DFT results

crystal & space group & system & theory & remark & result & measured \\
\hline
In$_2$GaSb$_3$ & I$\bar{4}$m2, No. 119 & - & r²SCAN & - & average volume per atom 33.1 Å³ per atom & - \\
PbSnSSe & Pm, No. 6 & - & GLLB-SC & - & calculated minimum vertical band gap 1.522 eV & - \\
Pt$_3$Au$_5$ & P4mm, No. 99 & - & PET-OMat-S (machine-learned potential) & - & C$_{44}$ 31.45 GPa & - \\
LiInBr2I2 & P2/m & - & MACE-MPA-0+D3(BJ) (machine-learned potential) & - & isotropic shear modulus μ (Hill approximation) 8.12 GPa; E$_{VRH}$ 21.23 GPa; Poisson's ratio ν$_H$ in the Hill approximation 0.307 & - \\
cubic CsPbF3 & Pm-3m & - & SCAN & - & enthalpy of formation -2.72 eV per atom & - \\
Ga3AsSb2 & P3m1 & - & PET-MAD-S 1.6 (machine-learned potential) & - & average volume per atom 26.9 Å³ per atom & - \\
ordered AlP$_{0.25}$As$_{0.75}$ & Cm, No. 8 & - & PW91 & without LO-TO splitting & highest phonon wavenumber at q = 0 (without LO–TO splitting) 407 cm^-1 & - \\
α-AuO$_2$F$_6$ & - & - & rev-vdW-DF2 & - & D(E) averaged from about 0.2 eV below to about 0.2 eV above E$_F$ 0.996 states/eV per atom & - \\
Sr$_2$ZrFeO$_6$ & Fm$\bar{3}$m, No. 225 & +1.6% uniaxial strain along [110], other dimensions held & MACE-MPA-0 (machine-learned potential) & - & ΔE vs. the undeformed cell 1.853 meV/atom; longitudinal stress in uniaxial tension (+) or compression (−) 2.789 GPa & - \\
GdN & Fm-3m & at 4 GPa & GGA-PBE & - & D(E) averaged from about 0.2 eV below to about 0.2 eV above E$_F$ 0.050 states/eV per atom; spin polarization near the Fermi level 78.54 %; largest single-site spin moment (m$_{max}$) 7.123 μB & GdN (Fm-3m): ordered moment 7 μB (film, 79.4 nm, for Gd, SQUID saturation magnetisation) \\
ScYAlN3 & P3m1 & - & GGA-PBEsol & - & isotropic shear modulus μ (Hill approximation) 122.8 GPa; E$_{VRH}$ 306.5 GPa; C$_{11}$ 372.0 GPa; C$_{12}$ 131.2 GPa; C$_{13}$ 97.90 GPa & - \\
InGaS$_3$ & R3c, No. 161 & - & r²SCAN & - & enthalpy of formation -0.69 eV per atom & - \\
CuPt-ordered GaAs$_{0.5}$Sb$_{0.5}$ & - & at 3 GPa & GGA-PBEsol & - & average volume per atom 24.5 Å³ per atom & - \\
MgPb$_2$SSe$_2$ & P$\bar{3}$m1, No. 164 & - & r²SCAN & - & average volume per atom 25.5 Å³ per atom & - \\
In$_2$Hf$_2$O$_7$ & Fd$\bar{3}$m, No. 227 & at 6 GPa & GGA-PBE & - & calculated minimum vertical band gap 0.516 eV & - \\
half-Heusler TiCoSb & F-43m & - & GGA-PBEsol & - & calculated electronic band gap 1.09 eV & - \\
cubic BaFeO$_3$ & Pm$\bar{3}$m, No. 221 & spins alternating (001) planes & BLYP & - & average volume per atom 13.1 Å³ per atom & BaFeO3 (R3m): volume 13.08 Å³/atom (293 K, diffraction) \\
h-boron nitride & - & - & GGA-PBE & - & conduction-band effective mass 0.51 m₀ & - \\
ordered Hg$_{0.5}$Cd$_{0.5}$Se & P3m1, No. 156 & at 4 GPa & MACE-MPA-0 (machine-learned potential) & - & average volume per atom 28.2 Å³ per atom & - \\
La$_2$O$_3$ (lanthanum oxide) & P6/mmm, No. 191 & started as P321 & PW91 & doubtful: it includes the strain energy of another functional's geometry & energy difference ΔE with respect to the P$\bar{3}$m1 phase 226.9 meV/atom & - \\
TaNiAl$_2$ & I4/mmm, No. 139 & - & GGA-PBEsol & - & average volume per atom 14.4 Å³ per atom & - \\
Ge6O & P-31m & - & LDA (VWN) & - & calculated electronic band gap 0.00 eV & - \\
ScVAs$_2$ & R$\bar{3}$m, No. 166 & -1.6% biaxial strain in the (0001) plane & GGA-PBEsol & - & D(E) averaged from about 0.2 eV below to about 0.2 eV above E$_F$ 0.997 states/eV per atom; ⟨v$_F$⟩ 2.027 10⁵ m/s; spin polarization near the Fermi level 67.39 %; largest single-site spin moment (m$_{max}$) 1.445 μB; ΔE vs. the undeformed cell 4.687 meV/atom; mean in-plane stress (negative in compression) -2.491 GPa & - \\
Sc$_2$CuGeN$_4$ & P$\bar{6}$m2, No. 187 & - & PET-OMAD-S (machine-learned potential) & without LO-TO splitting & highest phonon wavenumber at q = 0 (without LO–TO splitting) 614 cm^-1 & - \\
orthorhombic perovskite barium metaplumbate & - & - & HSE06@PBE & doubtful: the k-points may have missed a band edge, or a crossing of bands & calculated electronic band gap 0.48 eV & - \\
Ga7AlN8 & P3m1 & +2% biaxial strain in the (0001) plane, other dimensions held & PBEsol+D3(BJ) & - & calculated electronic band gap 1.92 eV & - \\
WMoRu$_5$Ir & Amm2, No. 38 & +1.2% shear strain between [100] and [001] & LDA & - & calculated electronic band gap 0.00 eV & - \\
ordered In$_{0.2}$Ga$_{0.8}$As & Imm2, No. 44 & - & SevenNet-l3i5 (machine-learned potential) & without LO-TO splitting & highest phonon wavenumber at q = 0 (without LO–TO splitting) 233 cm^-1 & - \\
Na$_2$Se (sodium selenide) & P6$_3$/mmc, No. 194 & - & GGA-PBE & - & average volume per atom 23.6 Å³ per atom & Na2Se (Fm-3m): volume 26.31 Å³/atom (diffraction) \\
GeSi5N8 & I-4 & - & GGA-PBE & - & calculated minimum vertical band gap 3.875 eV & - \\
LiPO$_2$ & P4mm, No. 99 & - & r²SCAN & - & m$_h$* (harmonic average over directions) 0.924 m₀ & - \\
InB$_4$P$_5$ & Cm, No. 8 & - & GGA-PBEsol & - & enthalpy of formation -0.17 eV per atom & - \\